Calculated properties

## Mg2TiGeO6 (R3)
PBEsol0 results
calculated Eg: 5.7 eV

## 4H-SiC (P63mc), +2% uniaxial strain along [0001]
HSE06 hybrid DFT results
calculated Eg: 3.1 eV
experiment: unstrained SiC (4H, P63mc): band gap 3.2 eV (298 K)

## ordered Sn₀.₂₅Si₀.₇₅O₂ (C2/m)
PBE0@PBE results
calculated Eg: 6.4 eV

## Sn2ZrTiO6 (Pmm2)
DFT-LDA results
calculated Eg: 1.4 eV

## ordered Hf₀.₂₅Zr₀.₇₅S₂ (Pmm2)
DFT (PBE) results
calculated Eg: 0.8 eV

## LaSi6 (Cmcm)
PW91 results
calculated Eg: 0.0 eV

## B3 zinc(II) oxide
HSE06@PBE results
calculated Eg: 2.4 eV
experiment: band gap 3.27 eV (zinc blende)

## ordered GeS₀.₅Se₀.₅ (Pmc2₁), +1.5% biaxial strain in the (001) plane
PBE0@PBE results
calculated Eg: 2.3 eV
experiment: unstrained GeS0.5Se0.5 (alloy, Pnma): band gap 1.28 eV (optical absorption)

## CCOC (Ca₂CuO₂Cl₂) (I4/mmm)
r2SCAN meta-GGA results
calculated Eg: 0.0 eV
experiment: band gap 2.0 eV (single crystal, 77 K, scanning tunnelling spectroscopy)

## SrBiS₂F (P4/nmm)
LDA (VWN) results
calculated Eg: 0.8 eV
experiment: optical gap 1.07 eV (at an unstated temperature, by optical absorption, on a powder)

## BiAlO₃ (P6₃/mmc), on the lattice of YAlO3
RPBE results
calculated Eg: 1.5 eV

## B19 TiPd (Pmma), +4.5% uniaxial strain along [010], other dimensions held
r2SCAN meta-GGA results
calculated Eg: 0.0 eV

## defect chalcopyrite zinc selenogallate, +2.25% shear strain between [110] and [001]
HSE06@PBE results
calculated Eg: 2.3 eV
experiment: unstrained ZnGa2Se4 (defect chalcopyrite, I-4): band gap 2.2 eV (298 K, approximate)

## Li₃AgB₄C₄ (P2/m)
AM05 results
calculated Eg: 0.5 eV

## LiSi₂N₃ (Cmc2₁), +3.38% shear strain between [100] and [001]
DFT (PBEsol) results
calculated Eg: 5.0 eV
experiment: unstrained LiSi2N3 (Cmc21): band gap 6.4 eV (powder)

## GaAl₂P₃ (Cm)
DFT (PBE) results
calculated Eg: 1.7 eV

## ordered Ge₁.₅Si₁.₅N₄ (Cc), +1.5% biaxial strain in the (001) plane, other dimensions held
DFT (PBE) results
calculated Eg: 2.7 eV

## bütschliite K₂CaC₂O₆, -3% biaxial strain in the (10-10) plane, other dimensions held
PBE0@PBE results
calculated Eg: 7.5 eV

## RbLaZr₂O₆ (Amm2)
HSE06@PBE results
calculated Eg: 5.2 eV

## ordered MgSe₀.₇₅Te₀.₂₅ (P3m1), +1.6% uniaxial strain along [1-100], other dimensions held
WC results
calculated Eg: 1.5 eV

## Na₃BaLuSe₄ (P-43m), +1.5% uniaxial strain along [001], other dimensions held
DFT (PBEsol) results
calculated Eg: 2.2 eV

## Na4AuBiS4 (C2/m), -3.6% uniaxial strain along [010]
DFT (PBEsol) results
calculated Eg: 0.0 eV

## CuZn₄As₃ (P-6m2)
AM05 results
calculated Eg: 0.0 eV

## hafnium orthosilicate (HfSiO₄) (I4₁/amd), +2.25% shear strain between [100] and [001]
HSE06@PBE results
calculated Eg: 7.2 eV
experiment: unstrained HfSiO4 (amorphous): band gap 6.0 eV

## InAl₂P₃ (Imm2), on the lattice of InAl2As3
DFT-LDA results
calculated Eg: 1.0 eV

## Ir₁₁Ni (P-6m2), +1.2% uniaxial strain along [1-100]
DFT-LDA results
calculated Eg: 0.0 eV

## TaNbO₅ (P2/m)
DFT-LDA results
calculated Eg: 2.5 eV

## TiO2 (P42/nmc)
r2SCAN+rVV10 results
calculated Eg: 2.8 eV
experiment: TiO2 (phase not stated): band gap 2.9 eV

## tetrataenite (NiFe), +1.5% uniaxial strain along [001], other dimensions held
r2SCAN meta-GGA results
calculated Eg: 0.0 eV

## ordered AlP₀.₈As₀.₂ (Cm)
WC results
calculated Eg: 1.4 eV

## HgZn₂STe₂ (P3m1)
DFT (PBE) results
calculated Eg: 0.0 eV

## α-PbO (P4/nmm), -1% biaxial strain in the (001) plane
HSE06 hybrid DFT results
calculated Eg: 1.9 eV
experiment: unstrained PbO (tetragonal, P4/nmm): band gap 1.9 eV (indirect)